When a freestanding sheet of tetragonal ZnPbO₂ (space group P4mm) (3 layers) is calculated with r²SCAN+rVV10 (remark: doubtful), the computed band gap is 0.80 eV.
We ran DFT (r2SCAN) on the (110) surface of VFeSb (space group F-43m) (10.1 Å film) (remark: doubtful: so small a gap may close between the k-points) and found that its computed band gap is 0.03 eV.
We ran HSE06+D3(BJ) on rhombohedral GaAgSbCl (space group R3m) and found that its computed band gap is 1.22 eV.
When tetragonal Zr₃GeO₈ (space group I4̄2m) is calculated with PBE0@PBE, the computed band gap is 6.82 eV.
When the (001) rutile SnO₂ surface (space group P4₂/mnm) (6.4 Å film) is calculated with HSE06@PBE, the computed band gap is 2.44 eV. Experiment gives bulk SnO2 (P42/mnm) a band gap of 3.6 eV (bulk).
When the (112̄0) hexagonal MoHfN₂ surface (space group P6̄m2) (7.4 Å film) is calculated with DFT (r2SCAN), the computed band gap is 0.00 eV.
When monoclinic HfSeTe (space group P2/m) is calculated with HSEsol (remark: doubtful: the step to a band edge, which was taken from another method's bands, may not hold here), the computed band gap is 0.00 eV.
When tetragonal InAgTe₂ (space group I4̄2d) is calculated with DFT-PBE (remark: doubtful: the gap is so narrow that the bands may be crossed or inverted), the computed band gap is 0.05 eV. Measurements on it find a band gap of 1.0 eV (approximate).
When a sheet of Sb2Te3 (space group R-3m) (1 layer) is calculated with hybrid DFT (HSE06), the computed band gap is 1.02 eV. In the lab, bulk Sb2Te3 (tetradymite, R-3m) shows a band gap of 0.3 eV (298 K).
When orthorhombic AlGa₂In₂P₅ (space group Imm2) is calculated with hybrid DFT (HSE06), the computed band gap is 2.17 eV.
When InAlSbAs (space group P3m1) is calculated with DFT-PBE (remark: doubtful: the gap is so narrow that the bands may be crossed or inverted), the computed band gap is 0.11 eV.
When hexagonal Na₃Sb (space group P6₃/mmc) is calculated with B3LYP, the computed band gap is 1.60 eV. When it is measured, the band gap is 1.1 eV (hexagonal, Na3As type, n-type).
We ran DFT-PBEsol on the (101) tetragonal CuO surface (space group P4₂/mmc) (12.6 Å film) and found that its computed band gap is 0.00 eV.
When a freestanding sheet of monoclinic ordered InSe₀.₅S₀.₅ (space group Cm) (1 layer) is calculated with PBE+D3(BJ), the computed band gap is 1.72 eV.
When wurtzite AlSb (space group P63mc) is calculated with MS2, the computed band gap is 1.43 eV. In the lab, AlSb (phase not stated) shows a band gap of 1.6 eV (indirect, conduction minimum at X).
When the (010) surface of orthorhombic ZnSb (space group Pbca) (11.7 Å film) is calculated with DFT (LDA) (remark: doubtful), the computed band gap is 0.35 eV. Experiment gives bulk ZnSb (Pbca) a band gap of 0.5 eV.